When fcc platinum is calculated with HSE06, the volume is 15.2 Å³ per atom. Experimentally, Pt (Fm-3m) has a volume of 15.09 Å³/atom (diffraction).

We ran optB88-vdW on BaPdI$_{4}$O$_{12}$ in P1, no. 1 and found that its volume is 16.4 Å³ per atom. Experimentally, it has a volume of 16.60 Å³/atom (293 K, diffraction).

When NiO in Fm-3m is calculated with r²SCAN+D3 (remark: D3 may have made this false), the lattice constant a is 4.154 Å. As measured, it has a = 4.18 Å (NaCl type, phase in directionally solidified NiO-Gd2O3 eutectic, X-ray diffraction).

We ran LDA on BaTiSi3O9 in P-6c2 and found that its bulk modulus is 125 GPa. Experimentally, it has a bulk modulus of 117.9 GPa (benitoite, low-pressure hexagonal, single crystal, single-crystal X-ray diffraction compression).

When defect chalcopyrite cadmium indium telluride is calculated with SCAN, the volume is 35.9 Å³ per atom. Experimentally, it has a volume of 34.10 Å³/atom (diffraction).

We ran RPBE on V2C in Pbcn and found that its lattice constant a is 4.576 Å, its lattice constant b is 5.765 Å and its lattice constant c is 5.059 Å. As measured, it has a = 4.567, b = 5.744, c = 5.026 Å (diffraction, on the paper's own axes).

When sillenite-type TiBi$_{12}$O$_{20}$ is calculated with revPBE+D3, the volume is 15.9 Å³ per atom. Measurements on it find a volume of 16.09 Å³/atom (293 K, diffraction).

We ran HSEsol on zinc tantalate in P4$_{2}$/mnm, no. 136 and found that its volume is 11.2 Å³ per atom. Experiment gives ZnTa2O6 (Pbcn) a volume of 11.32 Å³/atom (diffraction).

We ran BEEF-vdW, with its ensemble's spread on NiSO4 in Cmcm and found that its formation energy is -1.10 eV per atom. When it is measured, the formation enthalpy is -213 kcal/mol, or -1.539 eV/atom (298 K, dissociation pressure).

We ran BLYP on L12 IrMn$_{3}$ in Pm$\bar{3}$m, no. 221 and found that its net magnetic moment is 0.40 μB per atom.

We ran HSE06 on CsGdZnTe3 in Cmcm (remark: in its own antiferromagnetic order) and found that its net magnetic moment is 0.00 μB per atom.

We ran RPA on cubic CaTiO3 in Pm-3m (on the r2SCAN structure) and found that its cohesive energy is 6.02 eV per atom.

We ran r2SCAN on Pb$_{3}$B$_{3}$O$_{10}$N in Pnma, no. 62 and found that its lattice constant a is 10.400 Å, its lattice constant b is 7.993 Å and its lattice constant c is 11.163 Å. As measured, it has a = 10.348, b = 7.891, c = 11.212 Å (293 K, diffraction, on the paper's own axes).

When trirutile cobalt antimonate is calculated with MS2, the theoretical least direct gap is 0.16 eV. When CoSb2O6 (P42/mnm) is measured, the optical gap is 1.82 eV (powder, UV-visible spectroscopy).

We ran r²SCAN+D3 on MgCu2-type Ni$_{2}$Sc and found that its net magnetic moment is 0.00 μB per atom.

When A15 IrNb$_{3}$ is calculated with BLYP, the longitudinal speed of sound is 5.38 km/s, the transverse speed of sound is 2.82 km/s and the Debye temperature is 355 K. In experiments on IrNb3 (Pm-3n), the Debye temperature is 377 K (calorimetric, specific heat).